Computed values

Compound & Space group & Case & lab value & Method & Remark & Result \\
\hline
Mg5S2Te3 & I-4m2 & - & - & vdW-DF-C09 & - & volume 29 Å³ per atom \\
B$_{4}$P$_{3}$Sb & Amm2, orthorhombic & +1.5% uniaxial strain along [001] & - & PET-MAD-S 1.6 (machine-learned potential) & - & volume 13 Å³ per atom \\
Mn$_{4}$Ce$_{4}$Si$_{3}$Ge & I4mm, tetragonal & - & - & GGA-PBEsol & - & volume 18 Å³ per atom \\
monoclinic FrAgCu2Se2 & C2/m & - & - & r²SCAN+D3(BJ) & - & formation energy -0.4 eV per atom \\
KRbSeS & P3m1, trigonal & - & - & HLE17 & - & computed smallest direct gap 2.045 eV \\
Al$_{2}$Se$_{5}$ & I4/m, tetragonal & - & - & MS-PBEl & - & hole mass (harmonic mean over directions) 0.932 m_e \\
4H-ZnS & - & +2.4% biaxial strain in the (0001) plane & unstrained ZnS (phase not stated): thermal conductivity = 27.2 W/(m K) (293 K); unstrained ZnS (sphalerite, F-43m): thermal conductivity = 26.6 W/(m K) (single crystal, 273 K); unstrained ZnS (wurtzite, P63mc): thermal conductivity = 27 W/(m K) (in the basal plane) & GGA-PBEsol & - & lowest optical phonon at the zone centre (negative if imaginary) 51.11 cm⁻¹; mean lattice thermal conductivity at 300 K 25.39 W/(m K); lattice thermal conductivity across the c axis at 300 K 26.18 W/(m K); lattice thermal conductivity along the c axis at 300 K 23.80 W/(m K); mean lattice thermal conductivity at 300 K with a single isotope of each element 27.25 W/(m K) \\
Ru$_{3}$Hf$_{3}$BP$_{2}$ & P$\bar{6}$2m, hexagonal & - & - & PET-OMat-S (machine-learned potential) & - & formation energy -1.0 eV per atom \\
Ba2Y2O5 & C2/m & -1.5% uniaxial strain along [100] & - & BEEF-vdW & - & volume 18 Å³ per atom \\
Co$_{2}$FeGe & P4/mmm, tetragonal & - & - & HSE & - & density of states within about 0.4 eV of the Fermi level 0.149 states/eV per atom; spin polarisation near the Fermi level 55.83 %; largest spin moment on one atom 3.313 μB \\
Al$_{3}$In$_{2}$PAs$_{4}$ & I$\bar{4}$m2, tetragonal & at 2 GPa & - & HSE & - & computed smallest direct gap 1.907 eV \\
InTl$_{2}$Mn$_{3}$Ti$_{6}$ & Cmmm, orthorhombic & - & - & r²SCAN & - & formation energy -0.1 eV per atom \\
D019 Ir$_{3}$W & - & - & - & r²SCAN & without LO-TO splitting & highest zone-center phonon 197 cm⁻¹ \\
HfGa$_{2}$MgO$_{6}$ & R3, rhombohedral & - & - & HSE06+BSE & - & refractive index at 589 nm with excitons 2.097 \\
PdTiGe & F$\bar{4}$3m, cubic & - & PdTiGe (P-62m): volume = 15.52 Å³/atom (293 K, diffraction) & vdW-DF-C09 & - & volume 17 Å³ per atom \\
YLi$_{3}$Sb$_{2}$ & P$\bar{3}$m1, trigonal & - & - & r²SCAN & - & density 4.585 g/cm³; mean distance to the nearest neighbour 2.814 Å; lattice constant a 4.533 Å; lattice constant c 7.188 Å; mean distance from the Sb site to its 10 nearest neighbours 3.008 Å \\
YFrTe$_{2}$ & P6$_{3}$/mmc, hexagonal & - & - & LDA & - & elastic Debye temperature 168.0 K \\
BaSiN$_{2}$ & I$\bar{4}$2d, tetragonal & +2.4% biaxial strain in the (110) plane, other dimensions held & - & BLYP & - & energy relative to the unstrained cell 13.37 meV/atom; mean in-plane stress, positive in tension 5.457 GPa \\
InMg$_{2}$ & I4/mmm, tetragonal & - & - & r²SCAN & - & resistivity times mean free path, ρλ (along c) 9.845 10⁻¹⁶ Ω m² \\
SnMg$_{2}$O$_{4}$ & Pbam, orthorhombic & - & - & GGA-PBEsol & - & mean electronic relative permittivity 3.652; long-wavelength refractive index (mean over directions) 1.911 \\
PbGa$_{2}$HgCl$_{4}$ & C2/m, monoclinic & - & - & GGA-PBEsol & - & transverse speed of sound in a polycrystal 1.266 km/s; elastic Debye temperature 142.3 K \\
SnCd$_{2}$Cs$_{2}$Te$_{4}$ & C2/m, monoclinic & -3% uniaxial strain along [100], other dimensions held & - & GGA-PBEsol & - & lowest optical phonon at the zone centre (negative if imaginary) 36.40 cm⁻¹; mean electronic relative permittivity 8.473; long-wavelength refractive index (mean over directions) 2.911 \\
IrSi$_{2}$ & Pnnm, orthorhombic & - & - & r²SCAN+rVV10 & - & formation energy -0.4 eV per atom \\
NiSbO$_{2}$ & C222$_{1}$, orthorhombic & - & - & r²SCAN & - & volume 14 Å³ per atom \\